[PET-OMat-S (machine-learned potential)] NiAs-type NiTe (space group P63/mmc) (remark: without LO-TO splitting): highest Γ-point phonon frequency = 191 cm^-1
[DFT-PBEsol] FeRuS4 (space group P2/m, No. 10), (010) biaxial strain, ε∥ = +1.5%, ε⊥ = 0 (remark: without LO-TO splitting): highest Γ-point phonon frequency = 457 cm^-1
[SevenNet-0 (machine-learned potential)] VCoO4 (space group Cmmm, No. 65) (remark: without LO-TO splitting): highest Γ-point phonon frequency = 684 cm^-1
[MACE-MPA-0 (machine-learned potential)] HfZr4CN4 (space group R-3m) (remark: without LO-TO splitting): highest Γ-point phonon frequency = 531 cm^-1
[DFT-PBE] TaGeSi (space group I4mm, No. 107), same cell size and shape as WGeSi (remark: without LO-TO splitting): highest Γ-point phonon frequency = 341 cm^-1
[MACE-MPA-0 (machine-learned potential)] GeSn2SiO8 (space group Cmm2, No. 35) (remark: without LO-TO splitting): highest Γ-point phonon frequency = 800 cm^-1
[SevenNet-0 (machine-learned potential)] Ag5InAsO6 (space group P312) (remark: without LO-TO splitting): highest Γ-point phonon frequency = 541 cm^-1
[SevenNet-0 (machine-learned potential)] TiCu2Au (space group F-43m, No. 216) (remark: without LO-TO splitting): highest Γ-point phonon frequency = 168 cm^-1
[DFT-PBE] barium hexafluorostannate (space group R-3, No. 148) (remark: without LO-TO splitting): highest Γ-point phonon frequency = 558 cm^-1
[PBEsol+D3(BJ)] WZ indium arsenide (remark: without LO-TO splitting): highest Γ-point phonon frequency = 225 cm^-1; vs measured: InAs (P63mc): highest zone-centre phonon = 217.2 cm⁻¹ (nanostructure, 78 K, Raman scattering)
[PET-OMAD-S (machine-learned potential)] Ca6As2Cl3Br3 (space group P-4m2) (remark: without LO-TO splitting): highest Γ-point phonon frequency = 236 cm^-1
[PET-MAD-S 1.6 (machine-learned potential)] ZnCdO2 (space group P3m1, No. 156), ε_biax = +4.5% in the (0001) plane (remark: without LO-TO splitting): highest Γ-point phonon frequency = 502 cm^-1